DFT results

Compound  Space group  System  Functional  Theoretical Eg (direct) [eV]  expt.
Janus SnSSe  P3m1  -  HSE06 hybrid DFT  1.890  -
1T-SnS2  -  +1% uniaxial strain along [1-100], other dimensions held  HSE06 hybrid DFT  2.288  unstrained SnS2 (CdI2 type, P-3m1): smallest direct gap 2.88 eV (single crystal, forbidden direct transitions, optical absorption)
orthorhombic TaSbO5  Amm2  -  DFT-LDA  1.816  -
anatase TiO2  I41/amd  -1% biaxial strain in the (110) plane  GFN1-xTB (tight binding)  1.750  unstrained TiO2 (anatase, I41/amd): smallest direct gap 3.98 eV (experiment quoted from earlier work)
tetragonal SnHfPb2O6  I4mm  -  HSE06@PBE  3.799  -
rhombohedral FeBiO3  -  +0.75% biaxial strain in the (0001) plane  DFT (PBEsol)  0.851  -
hexagonal In2SrAs2  P63/mmc  -3.6% uniaxial strain along [11-20], other dimensions held  SCAN  0.155  -
trigonal In2O3  P3121  +0.5% biaxial strain in the (11-20) plane  DFT (PBEsol)  0.389  unstrained In2O3 (cubic, Ia-3): band gap 2.8 eV (direct)
monoclinic ordered Mg0.5Zn0.5SnO3  Cm  -  revPBE  1.813  -
Tl2SiF6  Fm-3m  -3% biaxial strain in the (111) plane, other dimensions held  HSE06@PBE  5.890  -
monoclinic Zn2CdSnO4  Pm  -  HSE06@PBE  2.663  -
trigonal ordered Mg0.25Zn0.75O  P3m1  +1% biaxial strain in the (0001) plane  rSCAN  1.713  Mg0.25Zn0.75O (alloy, wurtzite, P63mc): band gap 3.8 eV (film, 300 K, optical absorption)
BN  Fm-3m  -  r2SCAN meta-GGA  6.486  BN (hexagonal (layered), P63/mmc): smallest direct gap 6.42 eV (film, 300 K, photocurrent excitation spectroscopy)
orthorhombic TiSnSr2O6  Pmm2  -  r2SCAN meta-GGA  3.442  -
monoclinic SiO2  C2/c  -  HSE06@PBE  7.490  SiO2 (P42/mnm): optical gap 8.75 eV (single crystal, 290 K, optical absorption threshold)
rhombohedral Co3LaB4O12  R32  +3% biaxial strain in the (0001) plane  LDA+U  1.904  -